First-principles data

| Formula | Space group | Theory | Result | measured |
|---|---|---|---|---|
| orthoferrite YbFeO3 | No. 62 | PBE0 | lattice parameter a 5.549 angstrom; b-axis lattice constant 7.587 angstrom; lattice parameter c 5.228 angstrom | a = 5.557, b = 7.57, c = 5.231 Å (powder XRD, on the paper's own axes) |
| chalcostibite CuSbS2 | Pnma | DFT (LDA) | lattice parameter a 5.960 angstrom; b-axis lattice constant 3.729 angstrom; lattice parameter c 14.015 angstrom | a = 6.016, b = 3.797, c = 14.499 Å (diffraction, on the paper's own axes) |
| tetragonal BaCuSF | No. 129 | AM05 | lattice parameter a 4.051 angstrom; lattice parameter c 8.991 angstrom | a = 4.123, c = 9.033 Å |
| CsYCdSe3 | Cmcm | revPBE | lattice parameter a 4.355 angstrom; b-axis lattice constant 16.798 angstrom; lattice parameter c 11.348 angstrom | a = 4.239, b = 15.819, c = 11.064 Å (153 K, diffraction, on the paper's own axes) |
| ZnSc2S4 thiospinel | - | r2SCANh | lattice parameter a 10.489 angstrom | a = 10.483 Å (spinel) |
| D022 VAl3 | No. 139 | rev-vdW-DF2 | lattice parameter a 3.754 angstrom; lattice parameter c 8.288 angstrom | a = 3.78, c = 8.321 Å (D022) |
| low-temperature GeS2 | No. 43 | HSE06+D3 | lattice parameter a 11.674 angstrom; b-axis lattice constant 22.305 angstrom; lattice parameter c 6.781 angstrom | a = 11.66, b = 22.34, c = 6.86 Å (diffraction, on the paper's own axes) |
| Pb3(B3O7)(NO3) | Pnma | BEEF-vdW | lattice parameter a 10.694 angstrom; b-axis lattice constant 8.223 angstrom; lattice parameter c 11.431 angstrom | a = 10.348, b = 7.891, c = 11.212 Å (293 K, diffraction, on the paper's own axes) |
| tetragonal WSi2 | No. 139 | HSE06+D3 | lattice parameter a 3.161 angstrom; lattice parameter c 7.717 angstrom | a = 3.21, c = 7.829 Å (tetragonal) |
| trigonal EuZn2P2 | No. 164 | r2SCANh | lattice parameter a 4.067 angstrom; lattice parameter c 6.960 angstrom | a = 4.085, c = 7.002 Å (trigonal anti-La2O3 (CaAl2Si2) type, single crystal, 213 K, single-crystal X-ray diffraction) |
| orthorhombic Ba3GeS5 | No. 62 | DFT (r2SCAN) | lattice parameter a 12.148 angstrom; b-axis lattice constant 9.633 angstrom; lattice parameter c 8.708 angstrom | a = 12.053, b = 9.55, c = 8.598 Å (296 K, diffraction, on the paper's own axes) |
| orthorhombic CsCeCdSe3 | No. 63 | revTPSS | lattice parameter a 4.407 angstrom; b-axis lattice constant 16.136 angstrom; lattice parameter c 11.392 angstrom | a = 4.388, b = 15.758, c = 11.424 Å (153 K, diffraction, on the paper's own axes) |
| monoclinic WAl4 | No. 8 | AM05 | lattice parameter a 5.236 angstrom; b-axis lattice constant 17.646 angstrom; lattice parameter c 5.191 angstrom; unit-cell angle β 99.87 deg | - |
| rhombohedral Ce15B8N25 | No. 167 | hybrid DFT (HSE06) | lattice parameter a 14.204 angstrom; lattice parameter c 20.969 angstrom | a = 14.5, c = 21.155 Å (diffraction) |
| orthorhombic NiB | No. 63 | DFT (r2SCAN) | lattice parameter a 2.921 angstrom; b-axis lattice constant 7.312 angstrom; lattice parameter c 2.966 angstrom | a = 2.93 Å (oC8, on the paper's own axes) |
| perovskite KMgF3 | Pm-3m | r2SCAN+D4 | lattice parameter a 3.973 angstrom | a = 4 Å (perovskite) |